At the PET-OMat-S+D3(BJ) (machine-learned potential) level, Hf3Pt2NiGe3 [P3m1] shows a volume of 18.2 Å³ per atom.
At the EAM (force field) level, intermetallic TiCo$_{6}$Al$_{6}$ [Immm, No. 71] (+1% biaxial strain in the (001) plane) (remark: doubtful: it relaxed to a cell whose proportions differ from the given one's by over 8%) shows a volume of 14.8 Å³ per atom.
At the rev-vdW-DF2 level, Te [P2$_{1}$, No. 4] shows a volume of 36.4 Å³ per atom. In the lab, Te (P3121) shows a volume of 33.99 Å³/atom (diffraction).
At the r2SCAN+rVV10 level, C$_{6}$At$_{6}$ [P2$_{1}$/c, No. 14] shows a volume of 26.4 Å³ per atom.
According to HSE06, intermetallic CaIrAlSn [Cmc2$_{1}$, No. 36] (at 2 GPa) has a volume of 20.2 Å³ per atom.
At the PET-OMat-S (machine-learned potential) level, BaLa2Cu [R-3m] (remark: doubtful: it relaxed to a cell whose proportions differ from the given one's by over 8%) shows a volume of 38.9 Å³ per atom.
According to r2SCAN, intermetallic Ag$_{4}$Ni$_{4}$Bi [I4/mmm, No. 139] has a volume of 15.5 Å³ per atom.
According to PBEsol, intermetallic RuRhCo$_{6}$ [Pmm2, No. 25] (-1% biaxial strain in the (001) plane) has a volume of 11.1 Å³ per atom.
At the PBEsol level, intermetallic WIr$_{4}$ [I4/m, No. 87] shows a volume of 14.3 Å³ per atom.
At the optPBE-vdW level, Zn$_{2}$SbMn$_{3}$O$_{8}$ [R$\bar{3}$m, No. 166] (remark: not the ground state) shows a volume of 12.0 Å³ per atom.
According to PET-MAD-S 1.6 (machine-learned potential), Al3B4N6As [R3m] has a volume of 8.9 Å³ per atom.
According to SevenNet-l3i5 (machine-learned potential), yttrium copper oxide (YCuO$_{3}$) [R$\bar{3}$c, No. 167] (+0.8% biaxial strain in the (0001) plane) has a volume of 11.1 Å³ per atom.
At the PBEsol level, PtPdGeSi [Pm, No. 6] (+2% uniaxial strain along [001]) shows a volume of 15.5 Å³ per atom.
According to SevenNet-l3i5 (machine-learned potential), intermetallic Ir$_{3}$Ag$_{2}$Cu$_{2}$ [I4mm, No. 107] has a volume of 15.0 Å³ per atom.
At the PBEsol level, intermetallic Mn$_{2}$FeZn$_{3}$ [P4/mmm, No. 123] (remark: not the ground state) shows a volume of 12.5 Å³ per atom.
According to BEEF-vdW, Sc3Hf2TiIr6 [Cmmm] has a volume of 17.0 Å³ per atom.
At the r2SCAN level, V5Ru3 [P4/mmm] (+1.5% biaxial strain in the (001) plane) shows a volume of 13.5 Å³ per atom.
At the PET-OMAD-S (machine-learned potential) level, Y$_{4}$AuAsSe$_{2}$ [Cmmm, No. 65] shows a volume of 23.7 Å³ per atom.
At the r2SCAN level, vanadium tungsten germanide (VWGe$_{4}$) [C2/m, No. 12] (-2.4% biaxial strain in the (100) plane) shows a volume of 14.2 Å³ per atom.
At the SevenNet-0 (machine-learned potential) level, SrSi2-type BaSi$_{2}$ shows a volume of 25.8 Å³ per atom. As measured, BaSi2 (P-3m1) has a volume of 25.20 Å³/atom (diffraction).
At the PBEsol level, lithium indium nickel fluoride (Li$_{2}$InNiF$_{8}$) [Cmmm, No. 65] (at 6 GPa) shows a volume of 10.3 Å³ per atom.
At the rVV10 level, CSe$_{2}$ [P4$_{2}$/mnm, No. 136] (at 1 GPa) shows a volume of 26.7 Å³ per atom.
At the HSE06 level, intermetallic Ti$_{4}$Mo$_{3}$ [Cm, No. 8] shows a volume of 16.0 Å³ per atom.
At the PBEsol level, rubidium tantalum bromide (RbTaBr$_{6}$) [R$\bar{3}$m, No. 166] shows a volume of 33.8 Å³ per atom.